{"compound": "GaBP₂", "space_group": "P3m1, #156", "method": "PET-OMAD-S (machine-learned potential)", "mean atomic volume [Å^3/atom]": 15.5}
{"compound": "GeSi2O6", "space_group": "C222", "system": "-1% biaxial strain in the (100) plane", "method": "PBEsol", "maximum first-shell bond length around oxygen [Å]": 1.727, "ε_⊥ (normal to the (100) plane) [%]": 0.992}
{"compound": "ordered Ga₀.₅Al₀.₅N", "space_group": "P3m1, #156", "method": "HSE06@PBE", "theoretical lowest direct bandgap [eV]": 4.220}
{"compound": "hafnium niobium vanadium oxide (HfNbV₂O₈)", "space_group": "C2/m, #12", "method": "RPBE", "remark": "doubtful: it includes the strain energy of another functional's geometry", "ΔE_f [eV atom⁻¹]": -2.55}
{"compound": "La₂Co₂O₃Se₂", "space_group": "I4/mmm, #139", "system": "spin polarization neglected", "method": "LDA", "remark": "doubtful", "density of electronic states g(E) within roughly 0.2 eV on either side of the Fermi level [states/eV per atom]": 0.516}
{"compound": "Pt-Ni compound PtNi", "space_group": "P4/nmm, #129", "method": "PET-OMat-S (machine-learned potential)", "ΔE_f [eV atom⁻¹]": -0.04, "measured": "PtNi (P4/mmm): formation enthalpy -19 kJ/mol (298 K, calorimetry)"}
{"compound": "ZnSnO3", "space_group": "C2/m", "system": "+2% uniaxial strain along [010]", "method": "HSE06@PBE", "theoretical lowest direct bandgap [eV]": 2.509, "measured": "unstrained ZnSnO3 (R-3): band gap 3.7 eV (powder, optical absorption)"}
{"compound": "Nb-Co-Cu-Sn compound Nb₂CoCuSn₂", "space_group": "P3m1, #156", "method": "PET-OMat-S (machine-learned potential)", "elastic stiffness c44 [GPa]": 69.70, "ν (Hill average)": 0.315, "v_L (polycrystal) [km s⁻¹]": 4.765, "polycrystalline transverse sound velocity [km s⁻¹]": 2.475, "θ_D from elastic constants [K]": 319.2}
{"compound": "barium strontium zirconium oxide (Ba₃SrZr₂O₈)", "space_group": "Amm2, #38", "system": "[001] axis strained uniaxially by -1.5%", "method": "r2SCAN", "maximum first-shell bond length around barium [Å]": 2.974, "mean lateral strain ε_lat [%]": 0.382}
{"compound": "NiTiF6", "space_group": "Fm-3m", "method": "WC", "mean atomic volume [Å^3/atom]": 14.2}
{"compound": "ordered SnS₁.₇₅Se₀.₂₅", "space_group": "P3m1, #156", "system": "[0001] axis strained uniaxially by +4.5%", "method": "PBE+D3(BJ)", "mean atomic volume [Å^3/atom]": 23.8}
{"compound": "Se", "space_group": "Pmma, #51", "system": "(100) biaxial strain, ε_∥ = +2.4%, ε_⊥ = 0", "method": "LDA", "remark": "doubtful", "Fermi velocity averaged over the Fermi surface [10⁵ m/s]": 11.28}
{"compound": "2H-WSe₂", "space_group": "P6₃/mmc, #194", "system": "-2.4% (0001) biaxial strain", "method": "PET-OMat-S+D3(BJ) (machine-learned potential)", "remark": "without LO-TO splitting", "top zone-centre optical mode [cm^-1]": 310, "measured": "unstrained WSe2 (P63/mmc): highest zone-centre phonon 310 cm⁻¹ (resonant Raman scattering)"}
{"compound": "ordered Ta₀.₅Nb₀.₅Al₃", "space_group": "C2/m, #12", "system": "[001] axis strained uniaxially by +0.8%", "method": "PBEsol", "density of electronic states g(E) within roughly 0.4 eV on either side of the Fermi level [states/eV per atom]": 0.169, "strain energy [meV atom⁻¹]": 0.768, "uniaxial stress (tension positive) [GPa]": 2.054}
{"compound": "cubic BaTiO₃", "space_group": "Pm3̄m, #221", "system": "+2.4% (001) biaxial strain", "method": "SCAN", "effective mass of electrons [m_e]": 0.67, "measured": "BaTiO3 (P4mm): electron mass 6.5 m_e (n-type)"}
{"compound": "magnesium zinc tin oxide (MgZn₃SnO₆)", "space_group": "R3m, #160", "system": "[11̄00] axis strained uniaxially by +1%", "method": "SevenNet-l3i5 (machine-learned potential)", "mean atomic volume [Å^3/atom]": 12.4}